Computed values

* HgS4SnZn2 [I-42m, tetragonal], -3% isotropic strain within the (001) plane: PET-MAD-S 1.6 (machine-learned potential) volume per atom 24 A^3/atom
* FeMn2Pt3 [P3m1]: DFT (r2SCAN) (remark: not the ground state; doubtful: it includes the strain energy of another functional's geometry) enthalpy of formation -0.3 eV/atom
* GeRbTe2 [I4/mcm, tetragonal], constrained to the RbSnTe2 lattice: hybrid DFT (HSE06) calculated energy band gap 0.0 eV
* antimony(V) chloride [P6_3/mmc, hexagonal]: HSE06+D3 electron effective mass 0.53 m_e
* Ge4SSeTe2 [Fmm2, orthorhombic]: vdW-DF-cx volume per atom 25 A^3/atom
* zinc molybdenum oxide [C2/c, monoclinic]: HSE06+BSE binding energy of the lowest Q = 0 exciton 0.856 eV, energy of the lowest optically active exciton 3.639 eV, index of refraction at 589 nm (excitons included) 2.373
* AsSe2 [C2, monoclinic]: rMS-RPBEl electron effective mass 0.93 m_e
* Ag2MnSb2Se6 [C2/m, monoclinic]: DFT (r2SCAN) theoretical density 6.240 g/cm3, average nearest-neighbor distance 2.705 Å, length of lattice vector a 6.850 Å, lattice parameter b 11.73 Å, cell length c 7.000 Å, conventional-cell β 110.7 °
* HfSTe [F-43m]: PBEsol0 calculated minimum direct energy gap 0.790 eV
* LaMnO3 [Pm-3m]: DFT (r2SCAN) enthalpy of formation -3.0 eV/atom [lab value: LaMnO3 (Pnma): formation enthalpy -1425 kJ/mol (298.15 K, experimental standard enthalpy)]
* BrCl14P3 [I4/m, tetragonal], -1% axial strain in the [110] direction: PET-OMAD-S+D3(BJ) (machine-learned potential) volume per atom 24 A^3/atom
* LaN [Fm-3m], on the lattice of ThN: DFT (r2SCAN) bulk modulus B0 171 GPa [lab value: LaN (Fm-3m): bulk modulus 135.5 GPa (powder, high-pressure XRD)]
* BFeNi2 [Pnma, orthorhombic], (001) biaxial strain, ε∥ = +1.5%, ε⊥ = 0: DFT (LDA) net magnetic moment μ 0.7 μB/atom
* CoCr3 [Pm-3n, cubic], +0.8% axial strain in the [001] direction: PBEsol+DMFT highest long-lived on-site d-electron moment in the paramagnetic (PM) phase 0.363 μB, instantaneous d-shell moment (maximum over sites) 2.000 μB, quasiparticle mass enhancement 1.482
* niobium(IV) sulfide [P-6m2, hexagonal], at 2 GPa: rev-vdW-DF2 DOS near EF (about ±0.2 eV) 0.897 states/eV per atom, ⟨vF⟩ 2.541 10⁵ m/s
* AsAuTe [C2/c, monoclinic]: PET-OMAD-S (machine-learned potential) (remark: doubtful: it relaxed to a cell whose proportions differ from the given one's by over 8%) enthalpy of formation 0.0 eV/atom